First-principles data

Within optB88-vdW, a Cu_S center (site 1 of 3) in ZrS3 [P2_1/m] (substituted fraction x = 1/24) (remark: doubtful) is found to have a theoretical largest energy gap near the Fermi level of 0.823 eV. In the lab, undoped ZrS3 (P21/m) shows a band gap of 1.91 eV.